Simulation summary

Compound & Symmetry & Case & Method & Remark & Result & lab value \\
\hline
Ag$_{3}$LiO$_{2}$ & Pn$\bar{3}$m & - & WC & - & calculated E$_{gap}$ 0.00 eV & - \\
K3In3Bi2 & P-6m2 & - & DFT (r2SCAN) & - & volume per atom 38.0 Å^3/atom & - \\
KH$_{2}$OCl & Cmcm & - & DFT-PBEsol & - & ρ$_{calc}$ 1.715 g/cm³; mean distance to the closest neighbouring atom 1.568 Å; a-axis lattice constant 8.463 Å; lattice parameter b 9.410 Å; unit-cell parameter c 9.003 Å; average distance from the K site to its 2 nearest neighbors 2.730 Å & - \\
ordered Hf$_{0.5}$Ti$_{0.5}$O$_{2}$ & I$\bar{4}$m2 & +1.5% biaxial strain in the (110) plane, other dimensions held & DFT (LDA) & - & electron band mass 0.77 mₑ & - \\
Ta2Re2SeTe7 & P3m1 & - & optB88-vdW & - & calculated E$_{gap}$ 0.00 eV & - \\
B1 NaBr & - & - & WC & without LO-TO splitting & highest Γ-point phonon frequency 135 cm-1 & NaBr (Fm-3m): highest zone-centre phonon = 135 cm⁻¹ (film, far-infrared transmission) \\
SnPbBa$_{2}$O$_{6}$ & P4/mmm & - & MACE-MPA-0 (machine-learned potential) & - & bulk modulus B 117 GPa & - \\
TiWC$_{2}$ & Pmm2 & - & DFT (LDA) & - & density of states N(E) averaged over approximately E$_{F}$ ± 0.2 eV 0.840 states/eV per atom; average Fermi velocity 2.669 10⁵ m/s & - \\
VReS4 & - & sheet, +4.5% uniaxial strain along a shortest lattice vector, other dimensions held & DFT-PBE & - & strain energy per atom 20.05 meV atom⁻¹; 2D uniaxial stress σ (positive in tension) 4.951 N/m & - \\
Na2YTe2F & Cmmm & - & DFT-PBE & - & calculated E$_{g}$^dir 1.290 eV & - \\
Au2ZnO4 & I41/amd & - & DFT (r2SCAN) & - & formation enthalpy -0.52 eV per atom & - \\
TiSi5C5Sn & Pm & - & DFT-PBEsol & - & average distance from the Ti site to its 4 nearest neighbors 2.343 Å & - \\
B6NSb5 & P3m1 & - & AM05 & - & density of states N(E) averaged over approximately E$_{F}$ ± 0.4 eV 0.102 states/eV per atom & - \\
SnZn$_{2}$Se$_{2}$Te & P3m1 & at 1.5 GPa & vdW-DF2 & - & volume per atom 28.5 Å^3/atom & - \\
Al$_{6}$VY & Cmcm & Amm2 order with 100% unlike pairs & DFT-PBE & - & density of states N(E) averaged over approximately E$_{F}$ ± 0.4 eV 0.433 states/eV per atom & - \\
GeO2 & Pa-3 & - & PET-OMAD-S (machine-learned potential) & - & volume per atom 8.7 Å^3/atom & GeO2 (P42/mnm): volume = 9.23 Å³/atom (diffraction) \\
Pb$_{2}$Ir$_{3}$Eu$_{5}$ & I2$_{1}$3 & - & PBE+U & - & net spin moment 3.57 μB per atom & - \\
OsCaBa$_{2}$O$_{6}$ & Fm$\bar{3}$m & at 12 GPa & PET-OMat-S (machine-learned potential) & - & volume per atom 13.9 Å^3/atom & OsCaBa2O6 (Fm-3m) at ambient pressure: volume = 14.60 Å³/atom (diffraction) \\
SrAsFeMnO$_{6}$ & R3 & - & MS2 & - & max. atomic spin moment m$_{s}$ 2.547 Bohr magnetons & - \\
Co$_{2}$NiSe$_{4}$ & Fd$\bar{3}$m & - & DFT (r2SCAN) & - & density of states N(E) averaged over approximately E$_{F}$ ± 0.4 eV 0.474 states/eV per atom & - \\
Cs2Mn6O7 & P42/mnm & - & PBE+U & - & max. atomic spin moment m$_{s}$ 4.570 Bohr magnetons & - \\
InN & - & - & DFT-PBEsol & - & bulk modulus B 135 GPa & bulk modulus = 125.5 GPa (wurtzite, fitted with unusually high pressure derivative 12.7, angle-dispersive X-ray diffraction) \\
In$_{5}$B$_{3}$N$_{8}$ & Cmm2 & - & DFT-PBEsol & - & ρ$_{calc}$ 6.661 g/cm³; mean distance to the closest neighbouring atom 1.851 Å; a-axis lattice constant 6.187 Å; lattice parameter b 6.279 Å; unit-cell parameter c 9.223 Å; average distance from the B site to its 4 nearest neighbors 1.703 Å & - \\
B20 RuSi & - & - & PET-OMat-S (machine-learned potential) & without LO-TO splitting & highest Γ-point phonon frequency 431 cm-1 & - \\